SevenNet-l3i5 (machine-learned potential) run on Pr2Cu2GeSn (P-6m2) finished: incompressibility = 68 GPa
PET-MAD-S 1.6 (machine-learned potential) run on Ba2ZnCu (#123) finished: incompressibility = 25 GPa
PET-OMat-S (machine-learned potential) run on LiOsCl6 (#2) finished: incompressibility = 13 GPa
HSE run on Sc2IrPd (#123) finished: incompressibility = 144 GPa
HSE run on Au2Cd3 (#164) finished: incompressibility = 80 GPa
MACE-MPA-0 (machine-learned potential) run on LaAlTa2O8 (Imm2) finished: incompressibility = 146 GPa
GGA-PBEsol run on YZr2Ni2 (#139) finished: incompressibility = 108 GPa
PET-OMAD-S (machine-learned potential) run on scheelite scandium vanadate finished: incompressibility = 168 GPa [lab value: ScVO4 (zircon, I41/amd): bulk modulus = 178 GPa (300 K, high-pressure powder XRD)]
GGA-PBEsol run on Ta2NbRu6Pt3 (C2/m) finished: incompressibility = 307 GPa
MACE-MPA-0+D3(BJ) (machine-learned potential) run on YHBrI (P63mc) finished: incompressibility = 21 GPa
GGA-PBEsol run on Be2MgCdSe4 (#82) finished: incompressibility = 63 GPa
GGA-PBEsol run on TiNb2CN2 (#164) finished: incompressibility = 312 GPa
GGA-PBEsol run on BaNiSnGe2 (#107) finished: incompressibility = 75 GPa
LDA run on Cs2K2H3Br (#47) finished: incompressibility = 15 GPa
HSE12s run on CaSc2AlO (#123) finished: incompressibility = 88 GPa
GGA-PBEsol run on La3Fe6SiGe2 (#12) (remark: doubtful: it relaxed to a cell whose proportions differ from the given one's by over 8%) finished: incompressibility = 107 GPa
GGA-PBEsol run on Hg2Mg3S4Se (#160) finished: incompressibility = 56 GPa
GGA-PBEsol run on ZrV3C4 (#47) finished: incompressibility = 288 GPa
HSE run on MgPt3Ag2 (#164) finished: incompressibility = 150 GPa
PET-MAD-S 1.6 (machine-learned potential) run on HgZn3SeTe3 (#38) finished: incompressibility = 47 GPa
PET-OMat-S (machine-learned potential) run on Li7O2I3 (#139) finished: incompressibility = 19 GPa
GGA-PBEsol run on Zr3TiN4O2 (#38) (remark: doubtful: it relaxed to a cell whose proportions differ from the given one's by over 8%) finished: incompressibility = 160 GPa
GGA-PBEsol run on HfMoB4 (#191) finished: incompressibility = 292 GPa
HSE run on Sc3Pd2Mg3Si (P-62m) finished: incompressibility = 82 GPa